DFT results

crystal	space group	system	theory	remark	result	experiment
tin carbide (SnC)	P4₂/mnm	-	LDA	-	computed smallest direct gap 1.062 eV	-
InAlPAs	R3m	+0.5% biaxial strain parallel to (0001)	PBEsol	-	strain-induced change in total energy 0.535 meV per atom; average in-plane stress (tensile positive) 0.729 GPa	-
VIr	P4/mmm	with the lattice vectors of VNi	HISS+SOC	-	lowest zone-center optical phonon frequency (negative if imaginary) 255.4 cm-1	-
MgAl₂GeN₄	I4̄2m	-1.5% biaxial strain parallel to (100)	MN15	-	computed bandgap 6.1 eV	-
In₂Ga₃As₄Sb	Cm	-	GFN1-xTB (tight binding)	-	G_Hill 20.81 GPa; aggregate Young's modulus Y (VRH) 55.87 GPa; polycrystalline Poisson's ratio ν (Hill average) 0.342; empirical-model Hv 3.142 GPa; polycrystalline P-wave velocity 3.936 km s⁻¹; speed of sound (shear waves, polycrystal) 1.928 km s⁻¹	-
ordered HgSe₀.₅Te₀.₅	I4̄2d	with the lattice vectors of Cd₂SeTe	PBEsol	-	computed bandgap 0.0 eV	-
RbAuSe2O8	P-1	-	r2SCAN	-	ε_∞ (isotropic average) 3.216; directionally averaged long-wavelength refractive index 1.793	-
KTlSi	P6̄m2	-	GAM	-	single-crystal elastic constant C33 29.53 GPa; single-crystal elastic constant C44 5.90 GPa; polycrystalline Poisson's ratio ν (Hill average) 0.240; polycrystalline P-wave velocity 3.011 km s⁻¹; speed of sound (shear waves, polycrystal) 1.762 km s⁻¹; Debye temperature derived from elastic moduli 179.3 K	-
MnNi₃Ga₂	P3̄m1	+1.5% biaxial strain parallel to (0001)	r2SCAN	without LO-TO splitting	highest phonon wavenumber at q = 0 (without LO–TO splitting) 268 cm-1	-
ordered ZrSi₀.₅Ge₀.₅	Pmn2₁	-	AM05	-	average DOS within approximately ±0.4 eV of the Fermi level 0.316 states/eV per atom	-
HgGaSSe	R3m	-	HSE06+D3(BJ)	-	mean atomic volume 23 A^3/atom	-
Ti6Cd2Cu	Fmmm	+0.75% uniaxial strain along [010]	PBEsol	-	lowest zone-center optical phonon frequency (negative if imaginary) 88.55 cm-1	-
HfScZnGa	F4̄3m	-	r2SCAN+SOC	doubtful: it includes the strain energy of another functional's geometry	ΔH_f -0.4 eV/atom	-
ZnHg3S4	Amm2	on the lattice of ZnHg3Se4	LDA	without LO-TO splitting	highest phonon wavenumber at q = 0 (without LO–TO splitting) 262 cm-1	-
In₄NSb₂As	Pm	-	r2SCAN+D3(BJ)-ATM+SOC	-	average DOS within approximately ±0.4 eV of the Fermi level 0.105 states/eV per atom; energy of mixing ΔE_mix (reference states: In₄NSb₃ and In₄NAs₃, both in space group Pmm2) 0.383 meV per atom	-
PdRuF₆	R3̄	+0.5% biaxial strain parallel to (0001)	PBEsol	-	mean atomic volume 13 A^3/atom	-
AlBAs₂	P4̄m2	-1% biaxial strain parallel to (001)	PBEsol	-	lowest zone-center optical phonon frequency (negative if imaginary) 114.7 cm-1; average κ_L at 300 K 76.44 W/(m·K); κ_L (⊥ c, 300 K) 81.16 W/(m·K); lattice thermal conductivity κ_L along c at 300 K 67.02 W/(m·K); average lattice thermal conductivity of the isotopically pure crystal at 300 K 77.45 W/(m·K)	-
Ga5AlP4As2	P3m1	-1% uniaxial strain along [11-20]	WC	-	mean atomic volume 21 A^3/atom	-
Ti2Mo2CN3	Imm2	-	HSE06	-	computed bandgap 0.0 eV	-
NaMg₂GaO₄	I4̄2m	-	r2SCAN	-	ΔH_f -2.4 eV/atom	-
calcite-type indium borate	-	-	PBEsol	-	mean atomic volume 11 A^3/atom	volume 10.36 Å³/atom (296 K, diffraction)
NaCaIrH₆	F4̄3m	-	LDA	-	computed smallest direct gap 3.287 eV	-
In₂Te	Cmcm	+2% biaxial strain parallel to (100)	HISS+SOC	-	average DOS within approximately ±0.2 eV of the Fermi level 0.268 states/eV per atom; strain-induced change in total energy 3.753 meV per atom; average in-plane stress (tensile positive) 0.975 GPa	-
Sc4Te5Se	C2	-	HSE06	-	computed bandgap 1.1 eV	-